First-principles data

MgHgSn2(SO4)6 in R3 by r²SCANh -> calculated E_g 4.46 eV
AgMgGaTe₃ in Cm, #8 by DFT-HSE06 -> calculated E_g 1.01 eV
SrZnCo(PO₄)₂ in P1̄, #2 by r²SCAN+U -> calculated E_g 3.55 eV
Cs₂BiSb₂ in Fmmm, #69 by HSE06 with spin-orbit coupling -> calculated E_g 0.42 eV
Sr2Ga2O5 in Ima2 by r²SCAN+rVV10 -> calculated E_g 2.39 eV
Li2C2O4 in P21/c by DFT-r2SCAN -> calculated E_g 4.01 eV
LuScSiO5 in C2/c by DFT-HSE06 -> calculated E_g 6.25 eV
orthorhombic perovskite lanthanum indate by G0W0 with spin-orbit coupling -> calculated E_g 4.78 eV
NaZnGe in P2₁/c, #14 by DFT-r2SCAN -> calculated E_g 0.00 eV
TlEr₃Te₂ in C2/m, #12 by DFT-HSE06 (remark: 4f levels left out) -> calculated E_g 0.00 eV
Sc₆Ni₂Ge in P6̄2m, #189 by DFT-r2SCAN -> calculated E_g 0.00 eV
SrSnN₂ in Pna2₁, #33 by DFT-HSE06 -> calculated E_g 2.47 eV
BaMg3O4 in Pm-3m by DFT-HSE06 -> calculated E_g 1.61 eV
K₄HgAs₂ in R3̄m, #166 by HSE06+D3 -> calculated E_g 1.51 eV
LuInO₃ in Ibca, #73 by DD-RSH-CAM with spin-orbit coupling -> calculated E_g 4.79 eV
Zn24TaV15O64 in Cm by DFT-HSE06 -> calculated E_g 4.33 eV
Hf₆CoAl₂ in P6̄2m, #189 by DFT-r2SCAN -> calculated E_g 0.00 eV
Pb₂WO₅ in C2/m, #12 by DFT-HSE06 -> calculated E_g 3.99 eV; vs measured: optical gap = 3.9 eV (at an unstated temperature, by ultraviolet and visible reflectance, on a powder)
Ba16Hf3Ti12SiO48 in R3m, no spin by DFT-HSE06 -> calculated E_g 4.11 eV
BaAu2SiSe4 in C2221 by DFT-HSE06 -> calculated E_g 1.60 eV
KDyZnSe₃ in Cmcm, #63 by DFT-HSE06 (remark: 4f levels left out) -> calculated E_g 2.98 eV
GaTiTaO₆ in P4₂nm, #102 by DD-r²SCANH with spin-orbit coupling -> calculated E_g 4.04 eV
Ca₃Ru₄Ge₄ in I4̄3m, #217 by DFT-r2SCAN -> calculated E_g 0.00 eV
Gd₂HgO₄ in P3̄m1, #164 by DFT-HSE06 -> calculated E_g 3.68 eV
Cs₂MgTe₂ in Ibam, #72 by DFT-HSE06 -> calculated E_g 3.02 eV
Cd₂Sn₂SbP₃ in C2, #5 by G0W0 with spin-orbit coupling -> calculated E_g 0.70 eV
Zn₂BeSe₃ in I4̄m2, #119 by DFT-HSE06 -> calculated E_g 3.13 eV
Cu₁₆In₈GaAl₇Se₁₆S₁₆ in P1, #1 by r²SCANh -> calculated E_g 1.59 eV
CuInSiS₄ in I4̄, #82 by DFT-HSE06 -> calculated E_g 2.75 eV
Ag₂Al₂TeS₃ in C2, #5 by DFT-HSE06 -> calculated E_g 2.60 eV
BiInO3 in Pna21 by DD-r²SCANH with spin-orbit coupling -> calculated E_g 4.29 eV
SbS₂ in C2/m, #12 by DFT-HSE06 -> calculated E_g 1.62 eV